Task: estimate the HSE06 result for Al2Mg3N4 (C2/c).
Answer: theoretical minimum direct band gap 4.10 eV

Task: estimate the r2SCANh result for Sr2Ti3O8 (Cmmm).
Answer: theoretical minimum direct band gap 3.11 eV, theoretical E_gap with SO coupling 2.78 eV, density ρ 4.93 g/cm^3 and ΔE vs. competing phases 41 meV per atom

Q: What does HSEsol give for Tl2SeBr4Cl2 (I4/mmm)?
A: The theoretical minimum direct band gap is 2.81 eV, the theoretical E_gap with SO coupling is 2.46 eV, the density ρ is 5.63 g/cm^3 and the ΔE vs. competing phases is 8 meV per atom.

Task: estimate the HSE06 result for BiAgP2S6 (P-1).
Answer: theoretical minimum direct band gap 2.14 eV
When it is measured, the band gap is 1.7 eV (powder, 295 K, diffuse reflectance).

Q: What does HSE06 give for zinc-blende GaP (F-43m)?
A: The theoretical minimum direct band gap is 2.87 eV.
Measurements on it find a smallest direct gap of 2.76 eV (E0 transition).

Task: estimate the HSE06 result for Cd2HgMgS4 (I-42m).
Answer: theoretical minimum direct band gap 2.17 eV

Q: What does HSE06 give for inverse spinel In2MgO4 (Imma)?
A: The theoretical minimum direct band gap is 3.01 eV.

Q: What does HSE06 give for MgTeO4 (P2/c)?
A: The theoretical minimum direct band gap is 3.76 eV.

Task: estimate the HSE06 result for arsenopyrite-type RuSbTe (P21/c).
Answer: theoretical minimum direct band gap 1.28 eV
In experiments on RuSbTe (P21/c), the band gap is 0.5 eV (thermal gap, from data above 500 K, resistivity vs temperature).

Q: What does B3LYP give for AlCd2AgO4 (Pmn21)?
A: The theoretical minimum direct band gap is 2.26 eV, the theoretical E_gap with SO coupling is 2.04 eV, the density ρ is 5.88 g/cm^3 and the ΔE vs. competing phases is 20 meV per atom.

Task: estimate the r2SCAN+rVV10 result for Sn2HgMgAs4 (I-4).
Answer: theoretical minimum direct band gap 0.17 eV

Q: What does r2SCAN0 give for HfPrF7 (P21) (remark: 4f levels left out)?
A: The theoretical minimum direct band gap is 10.43 eV.